First-principles data

Ta4S3Se5 (Pm), -1% biaxial strain in the (001) plane
functional: PBE+D3(BJ)
volume: 20.3 Å³/atom

Ba2YbRuO6 (Fm-3m)
functional: PBEsol
density: 7.641 g/cm³
mean distance to the nearest neighbour: 2.168 Å
lattice constant a: 8.245 Å
mean distance from the Yb site to its 6 nearest neighbours: 2.169 Å
measured: a = 8.275 Å (100 K, neutron powder diffraction)

WHf2SiO8 (No. 156)
functional: rev-vdW-DF2
formation energy: -2.67 eV/atom

Ge3N4 (germanium nitride) (No. 159)
functional: TPSS
remark: doubtful: it includes the strain energy of another functional's geometry
formation energy: -0.11 eV/atom
measured: Ge3N4 (phase not stated): formation enthalpy -65.27 kJ/mol (298 K)